Calculated properties

Calculations on K3Sc3Se2STe3 (space group Cm) (+1.6% uniaxial strain along [100], other dimensions held) with DFT-PBEsol (remark: doubtful) yield a static ε_r of 16.7.
Calculations on V₂CuSi (space group P4/mmm) (fixed V₂CuAl cell) with HISS (remark: doubtful) yield a Fermi-surface average of v_F of 5.516 10⁵ m/s.
With HSE06+D3(BJ), we obtain for ZrSe₃ (space group P2₁/m) a calculated VBM–CBM gap of 0.66 eV. In experiments on it, the optical gap is 1.25 eV (ZrSe3 type).
With DFT (r2SCAN), we obtain for InAl₅P₄As₂ (space group P3m1) (fixed InAl₅P₄Sb₂ cell) (remark: without LO-TO splitting) a highest phonon wavenumber at q = 0 (without LO–TO splitting) of 430 cm-1.
Calculations on Ag₂Ga₂SeSTe₂ (space group C2) (+1% biaxial strain in (001), no Poisson relaxation) with DFT (r2SCAN) yield a minimum optical phonon frequency ω_min at the Γ point (imaginary modes negative) of 24.89 cm-1.
Calculations on AuAlS₂ (space group Pccm) with DFT (LDA) yield an E_f of -0.74 eV/atom.
Calculations on Ba₂YAlO₅ (space group Imma) (fixed Ba₂InAlO₅ cell) with SCAN0 yield a calculated smallest valence-to-conduction band gap at the same k-point of 5.594 eV.
With hybrid DFT (HSE06), we obtain for ZnHgSe₂ (space group Cm) a calculated smallest valence-to-conduction band gap at the same k-point of 0.927 eV.
With r2SCAN+SOC, we obtain for Ta₂NbC₃ (space group P4/nmm) an average DOS within approximately ±0.4 eV of the Fermi level of 0.294 states/eV per atom.
With mBEEF, we obtain for C₂I₄S₂ (space group P2₁/c) a CBM effective mass of 0.80 m_0.
With PET-MAD-S 1.6+D3(BJ) (machine-learned potential), we obtain for Si₃GeTe₄I₄ (space group P1) an E_f of -0.33 eV/atom.
Calculations on MgCdS2 (space group R3m) with G0W0+BSE yield a real part of the complex refractive index at 589 nm with excitonic effects of 2.324.
Calculations on Cs4Mg2SnSi (space group Amm2) with LC-ωPBE+SOC yield a compression modulus of 14 GPa.
Calculations on Cd₄SnSe₅ (space group I4/mmm) with hybrid DFT (HSE06) yield a volume of 23.8 Å³ per atom.
Calculations on zincblende BeSe (space group F4̄3m) with rSCAN yield a volume of 17.1 Å³ per atom.
With PET-OMat-S (machine-learned potential), we obtain for AlB₃N₃Sb (space group Cm) a minimum optical phonon frequency ω_min at the Γ point (imaginary modes negative) of -77.86 cm-1.
Calculations on Cs₂CaBrClI₂ (space group Immm) with DFT (LDA) (remark: doubtful: it includes the strain energy of another functional's geometry) yield an E_f of -2.13 eV/atom.
With DFT (LDA), we obtain for Hf2ZrS4Se2 (space group Cm) an E_f of -1.58 eV/atom.
With DFT (r2SCAN), we obtain for rutile RuO₂ a basal-plane resistivity due to electron-phonon scattering at room temperature of 30.21 μΩ·cm, a phonon-limited resistivity along the c axis at room temperature of 36.15 μΩ·cm, a dimensionless electron–phonon coupling λ_el-ph of 0.626 and a conduction-electron mean free path at room temperature of 5.485 nm. When it is measured, the resistivity is 35 μΩ cm and the resistivity is 36 μΩ cm (along c, 295 K, AC four-probe).
With hybrid DFT (HSE06), we obtain for MoNi₆Zn (space group P4/mmm) (remark: without LO-TO splitting) a highest phonon wavenumber at q = 0 (without LO–TO splitting) of 287 cm-1.
With rMGGAC, we obtain for InGa3P2Sb2 (space group P3m1) (on the lattice of InAl3P2Sb2) a calculated smallest valence-to-conduction band gap at the same k-point of 0.447 eV.
Calculations on Hg₃SbAs₂P₃ (space group Cm) with rVV10 yield an E_f of 0.07 eV/atom.
Calculations on GaB2N2P (space group I-4m2) with DFT (LDA) yield an E_f of -0.52 eV/atom.
With DFT (r2SCAN), we obtain for NaPt2Te3 (space group R-3m) a volume of 28.2 Å³ per atom.